Simulation summary

formula	symmetry	system	measured	method	remark	result
Y4P2SeS2	P-42m	-	-	PET-MAD-S 1.6 (machine-learned potential)	-	cell volume per atom 30.3 Å^3/atom
W3MoN4	Pmn21	-	-	LDA	-	formation energy -0.56 eV atom⁻¹
monoclinic SnSi<sub>5</sub>C<sub>6</sub>	Cm	point defect V<sub>C</sub> (q = 0) (site 5 of 6), 24 atoms per supercell	-	r2SCAN	doubtful	total magnetic moment per cell 0.392 μB; max. atomic spin moment m<sub>s</sub> 0.110 μB
Al5P2As3	R3m	(11-20) surface, 8.0 Å film	-	RPBE	-	theoretical E<sub>g</sub> (direct) 1.523 eV
bcc Fe	Im-3m	-	ordered moment 2.2 μB (for Fe, by neutron scattering)	PBE	-	near-Fermi-level density of states (DOS, window half-width ≈ 0.4 eV) 0.926 states/eV per atom; spin polarization P close to the Fermi level 30.90 %; max. atomic spin moment m<sub>s</sub> 2.175 μB
monoclinic SiGeO<sub>4</sub>	P2<sub>1</sub>	-	-	PBEsol	-	theoretical E<sub>g</sub> (direct) 4.260 eV
rock salt MgO	-	(110) surface, 12.0 Å thick layer	MgO (Fm-3m): surface energy 1.2 J/m² (298 K)	PET-OMAD-S (machine-learned potential)	-	E<sub>surf</sub> 2.31 J m⁻²
Ta2NbN3	P-6	-	-	PBE	-	unit-cell parameter a 5.235 angstrom; length of lattice vector c 2.922 angstrom
Al<sub>8</sub>Te<sub>4</sub>SeS<sub>3</sub>	-	ultrathin sheet	-	r2SCAN	-	theoretical maximum gap around the Fermi energy 1.575 eV; theoretical HOMO-LUMO energy gap ΔE<sub>HL</sub> 1.575 eV
Ga5PAs4	Cm	Si substituting for As (site 1 of 2), 1 in 12	-	WC	doubtful: it includes the strain energy of another functional's geometry	substitution energy E<sub>sub</sub> 1.31 eV
tetragonal SnSiO<sub>4</sub>	P-42<sub>1</sub>m	(100) surface, 8.9 Å thick layer	-	HSE06@PBE	-	electron affinity (EA) 5.03 eV
ε-FeSi-type NiSi	-	(001) surface, 13.4 Å thick layer	-	r2SCAN	-	near-Fermi-level density of states (DOS, window half-width ≈ 0.2 eV) 0.314 states/eV per atom
trigonal V<sub>2</sub>S<sub>2</sub>SeTe	P3m1	point defect In<sub>V</sub> (next to 3 Se and 3 Te), 8.33% In doping	-	r2SCAN	-	near-Fermi-level density of states (DOS, window half-width ≈ 0.4 eV) 0.393 states/eV per atom; spin polarization P close to the Fermi level 13.10 %; total magnetic moment per cell 12.44 μB; max. atomic spin moment m<sub>s</sub> 1.574 μB
orthorhombic MoB<sub>4</sub>	Immm	point defect V<sub>B</sub> (q = 0), 40-atom supercell, B-rich conditions	-	r2SCAN	-	defect formation enthalpy ΔH<sub>f</sub> 2.41 eV
rock salt LaS	-	-	a = 5.857 Å (rocksalt, powder XRD), density 5.75 g/cm³ (293 K)	PBEsol	-	unit-cell parameter a 5.803 angstrom; calculated density 5.812 g/cm³; average nearest-neighbor distance 2.901 angstrom; min. internuclear distance 2.901 angstrom
trigonal In<sub>2</sub>AlAsSb<sub>2</sub>	P3m1	(11-20) surface, 6.7 Å thick layer	-	r2SCAN	doubtful: it includes the strain energy of another functional's geometry	E<sub>surf</sub> 0.47 J m⁻²
monoclinic TeSe	P2	point defect V<sub>Se</sub> (q = 0) (next to 1 Se and 1 Te), 24-atom supercell, Se-rich conditions	-	PET-MAD-S 1.6 (machine-learned potential)	doubtful: it includes the strain energy of another functional's geometry	defect formation enthalpy ΔH<sub>f</sub> 0.59 eV
Al2In2P2AsSb	Pmm2	-	-	PW91	-	theoretical VBM–CBM gap 0.49 eV
MnP-type NiGe	-	(100) surface, 5.3 Å thick layer	-	PBE	doubtful: it includes the strain energy of another functional's geometry	E<sub>surf</sub> 1.68 J m⁻²
rhombohedral Zn<sub>2</sub>STe	R3m	(11-20) surface, 8.2 Å thick layer	-	PBE+D3	doubtful: it includes the strain energy of another functional's geometry	E<sub>surf</sub> 0.45 J m⁻²
rhombohedral CdZnS<sub>2</sub>	R3m	point defect Li<sub>i</sub> (q = 0), 28 atoms per supercell	-	PBE	-	maximum host-atom displacement Δr<sub>max</sub> 0.119 angstrom
trigonal In<sub>5</sub>GaN<sub>6</sub>	P31m	(10-10) surface, 5.2 Å thick layer	-	PBEsol	-	E<sub>surf</sub> 1.55 J m⁻²
tetragonal TaSi<sub>2</sub>	I4/mmm	(001) surface, 12.3 Å thick layer	-	BLYP	doubtful: it includes the strain energy of another functional's geometry	E<sub>surf</sub> 1.25 J m⁻²
triclinic Ca<sub>4</sub>Zr<sub>4</sub>S<sub>11</sub>O	P1	-	-	PBE	-	theoretical VBM–CBM gap 1.36 eV
tetragonal Hf<sub>2</sub>N<sub>2</sub>O	I4/mmm	(101) surface, 11.2 Å thick layer	-	HSE06@PBE	-	theoretical E<sub>g</sub> (direct) 3.972 eV
orthorhombic TiZrGe<sub>2</sub>Si<sub>2</sub>	F222	-	-	r2SCAN	-	near-Fermi-level density of states (DOS, window half-width ≈ 0.4 eV) 0.338 states/eV per atom
cubic La<sub>2</sub>MnGa<sub>6</sub>	Fm-3m	-	-	MACE-MPA-0 (machine-learned potential)	-	modulus of rigidity (Hill average) 41.51 GPa; modulus of elasticity (Hill average) 101.2 GPa; elastic stiffness coefficient c<sub>11</sub> 140.4 GPa; elastic stiffness coefficient c<sub>12</sub> 20.03 GPa; elastic stiffness coefficient c<sub>44</sub> 32.24 GPa
monoclinic GeSi<sub>6</sub>	Cm	point defect C<sub>Ge</sub> (site 2 of 2), 1/6 substitution	-	PET-MAD-S 1.6 (machine-learned potential)	-	substitution energy E<sub>sub</sub> 1.19 eV
WTaO4	P-421m	-	-	PBE	-	unit-cell parameter a 4.963 angstrom; length of lattice vector c 5.700 angstrom; calculated density 10.14 g/cm³; average nearest-neighbor distance 2.008 angstrom; min. internuclear distance 1.957 angstrom
rhombohedral MgZn<sub>4</sub>SSe<sub>4</sub>	R3m	point defect Bi<sub>Zn</sub> (site 2 of 4), 1/12 substitution	-	B3LYP+D3(BJ)	-	theoretical maximum gap around the Fermi energy 1.506 eV; theoretical HOMO-LUMO energy gap ΔE<sub>HL</sub> 1.324 eV; total magnetic moment per cell 1 μB; max. atomic spin moment m<sub>s</sub> 0.242 μB
BaSr2Ti3O9	P4/mmm	neutral Sr vacancy, 30-atom cell	-	r2SCAN	doubtful: the cell's symmetry or starting geometry may have kept it from a lower structure	average nearest-neighbor outward relaxation at the defect site 0.046 angstrom; maximum host-atom displacement Δr<sub>max</sub> 0.100 angstrom
rhombohedral In<sub>3</sub>Al<sub>2</sub>P<sub>4</sub>As	R3m	(11-20) surface, 4.0 Å thick layer	-	PET-OMat-S (machine-learned potential)	-	E<sub>surf</sub> 0.49 J m⁻²